Calculations on Be2Zn2STe3 (R3m, No. 160) (shear strain of +3.38% between the [11-20] and [0001] directions) with PBEsol yield a calculated minimum vertical band gap of 0.706 eV. Calculations on Be2Br3I (Cm, No. 8) (at the lattice parameters of Be2Cl3I) with HSE06+D3 yield a calculated minimum vertical band gap of 5.979 eV. With PET-OMat-S (machine-learned potential), we obtain for MnFe3Co2Pd4 (Pmm2, No. 25) a minimum optical phonon frequency ω_min at the Γ point (imaginary modes negative) of 58.10 cm-1. Calculations on CrB-type NbB (Cmcm, No. 63) with r2SCAN yield a volume of 11 Å³ per atom. In the lab, it shows a volume of 11.39 Å³/atom (diffraction). With PBEsol, we obtain for Mn2Rh3Sb (P-3m1, No. 164) (+3% biaxial strain in (0001), no Poisson relaxation) an avg. NN distance rNN of 2.636 Å, a min. Mn–1NN distance of 2.614 Å and a longest Mn–X distance (X = first-shell neighbor) of 3.176 Å. Calculations on Nb8Sn3AuC4 (Imm2, No. 44) (P = 3 GPa) with HSE06 yield a density of states within about 0.4 eV of the Fermi energy of 0.384 states/eV per atom. Calculations on C14H16Cl2N2O6 (P-1, No. 2) (biaxially strained by +1.2% in the (100) plane) with r²SCAN+D4 yield a hole effective mass mh* harmonically averaged over directions of 4.587 m_e. Calculations on Sc2TaC2 (C2/c, No. 15) (biaxially strained by -2% in the (001) plane) with HSE06 yield a volume of 14 Å³ per atom. With PBEsol, we obtain for Ni3Fe (Pmmn, No. 59) (biaxially strained by -2% in the (001) plane) (remark: doubtful: the average over energy may be far from the value at the Fermi level itself, and can even change the other way) a density of states within about 0.2 eV of the Fermi energy of 0.814 states/eV per atom. With r2SCAN, we obtain for Pt5Ag (P-62m, No. 189) a second-order elastic constant C33 of 323.2 GPa, a second-order elastic constant C44 of 33.67 GPa, a Poisson's ratio (Voigt–Reuss–Hill average) of 0.399, an aggregate compressional wave velocity VP of 3.867 km/s, a polycrystalline shear wave velocity of 1.587 km/s and a Debye temperature from elastic constants of 213.8 K. Calculations on PdPt3Si4 (P-1) (-4.5% uniaxial strain along [100], other dimensions held) with r2SCAN yield an avg. NN distance rNN of 2.396 Å, a min. Pt–1NN distance of 2.386 Å and a longest Pt–X distance (X = first-shell neighbor) of 2.918 Å. Calculations on AuInGeSe4 (I-4) (on the lattice of AgInGeSe4) with WC yield a calculated minimum vertical band gap of 0.269 eV.